Calculated properties

LAK gives AlIrCoTi (Pmmm, orthorhombic) an average DOS within approximately ±0.2 eV of the Fermi level of 0.353 states/eV per atom and a mean magnitude of the group velocity on the Fermi surface of 4.804 10⁵ m/s.
GW (G0W0 from PBE) gives half-Heusler SnPtTi (F$\bar{4}$3m, cubic) a calculated bandgap energy of 1.06 eV.
PBEsol predicts that Ga$_{10}$Mn$_2$HfSr (Pmmm, orthorhombic) (-1.2% biaxial strain in the (001) plane) has a calculated bandgap energy of 0.00 eV.
HSE06@PBE predicts that Al$_2$GaN$_3$ (P$\bar{3}$m1, trigonal) (+3.6% biaxial strain in the (10-10) plane, other dimensions held) has a calculated min. direct gap of 4.482 eV. In experiments on Al2GaN3 (alloy, P63mc), the band gap is 4.87 eV (film, optical transmittance and reflectance).
PET-OMAD-S (machine-learned potential) predicts that Si-II (+2% biaxial strain in the (001) plane) has an energy relative to the unstrained structure of 7.680 meV/atom and an average of the two in-plane principal stresses (tension taken as positive) of 3.959 GPa.
rigid-ion Morse (force field) gives SnGeSi2O8 (Pmmm) a cell volume per atom of 9.5 A^3/atom.
LAK predicts that LaAs (P6$_3$/mmc, hexagonal) (started as NiAs type) has a cell volume per atom of 31.8 A^3/atom. When LaAs (Fm-3m) is measured, the volume is 28.72 Å³/atom (diffraction).
PBE predicts that Hf2Ti2AlN3 (P-3m1) (+1.5% biaxial strain in the (0001) plane, other dimensions held) has an average DOS within approximately ±0.4 eV of the Fermi level of 0.305 states/eV per atom.
PBE predicts that InN (P6$_3$/mmc, hexagonal) has a cell volume per atom of 13.4 A^3/atom. In the lab, InN (P63mc) shows a volume of 15.39 Å³/atom (diffraction).
PBE+U gives Mn$_5$LiO$_7$F (R3m, rhombohedral) a heat of formation of -2.15 eV per atom.
r2SCAN gives Ag2CdVF7 (Imma) a calculated band gap on the k-point mesh, which may exceed the true gap (0 if below 0.1 eV) of 0.83 eV.
PBEsol gives TiTa2NbC4 (R3m) (+2% biaxial strain in the (0001) plane, other dimensions held) an average distance from each atom to its closest neighbor of 2.227 Å, a shortest Nb nearest-neighbour distance of 2.237 Å and a distance from Nb to its farthest first-shell neighbor of 2.256 Å.
HSEsol gives a 2D sheet of GaSe a CBM depth below vacuum of 3.43 eV.
PBE gives YScAl2N4 (Pmm2) (-1.5% biaxial strain in the (100) plane) a distance from Al to its farthest first-shell neighbor of 2.268 Å and a strain component in the direction normal to (100) of 0.634 %.
WC predicts that LaZn$_2$SbO$_6$ (R$\bar{3}$, rhombohedral) (remark: doubtful: it includes the strain energy of another functional's geometry) has a heat of formation of -2.00 eV per atom.
PBE predicts that LiSbZr$_2$O$_6$ (P4/mmm, tetragonal) has a cell volume per atom of 14.0 A^3/atom.